{"formula": "WRh2Cu", "case": "(100) film, ~8 Å thick ({110} of the parent tetragonal lattice), outermost Cu replaced by Ag", "xc": "HSE06", "calculated energy band gap [eV]": 0.00}
{"formula": "(001)-oriented Ta4Mo surface", "sg": "I4/mmm, tetragonal", "case": "d_slab = 8.2 Å", "xc": "PBEsol", "calculated energy band gap [eV]": 0.00}
{"formula": "BaMgAu", "sg": "P4/nmm, tetragonal", "xc": "HSEsol", "calculated energy band gap [eV]": 0.00}
{"formula": "Nb2Si", "sg": "I4/mcm, tetragonal", "xc": "LDA", "calculated energy band gap [eV]": 0.00}
{"formula": "Li2CdGeS4", "sg": "Fmm2, orthorhombic", "xc": "BLYP+D3", "calculated energy band gap [eV]": 2.34, "lab value": "Li2CdGeS4 (Pmn21): band gap = 3.15 eV"}
{"formula": "(110)-oriented Nb4Mo surface", "sg": "I4/m, tetragonal", "case": "d_slab = 15.4 Å", "xc": "r2SCAN", "calculated energy band gap [eV]": 0.00}
{"formula": "ZnAl3", "sg": "P4/mmm, tetragonal", "xc": "HISS", "calculated energy band gap [eV]": 0.00}
{"formula": "Fe2Ir5Ni2", "sg": "C2/m, monoclinic", "xc": "r2SCAN", "remark": "not the ground state", "calculated energy band gap [eV]": 0.00}
{"formula": "Sc2TiAs3", "sg": "I4/mmm", "case": "(110) surface, 5.3 Å film", "xc": "HSE06", "calculated energy band gap [eV]": 0.00}
{"formula": "Ag8In3", "sg": "C2/m", "case": "(110) surface, 11.2 Å film", "xc": "HSE06", "calculated energy band gap [eV]": 0.00}
{"formula": "(10-10)-oriented Ni7Cu2 surface", "sg": "P-62m, hexagonal", "case": "d_slab = 5.9 Å", "xc": "BEEF-vdW", "calculated energy band gap [eV]": 0.00}
{"formula": "NbGeTe4", "sg": "Cmc2_1, orthorhombic", "case": "sheet, 1 ML", "xc": "HSE12s", "calculated energy band gap [eV]": 0.00}
{"formula": "(110)-oriented RhPdGa surface", "sg": "I4mm, tetragonal", "case": "d_slab = 12.3 Å", "xc": "HSE06", "calculated energy band gap [eV]": 0.00}
{"formula": "UMn4P2", "sg": "P42/mnm", "case": "(001) surface, 8.9 Å film", "xc": "LDA", "remark": "doubtful", "calculated energy band gap [eV]": 0.00}
{"formula": "ZnCdSn2Sb4", "sg": "I-4, tetragonal", "xc": "sX-LDA", "calculated energy band gap [eV]": 0.21}
{"formula": "(10-10)-oriented Ti3IrCo2 surface", "sg": "P-3m1, trigonal", "case": "d_slab = 3.7 Å", "xc": "PBEsol+DMFT", "calculated energy band gap [eV]": 0.00}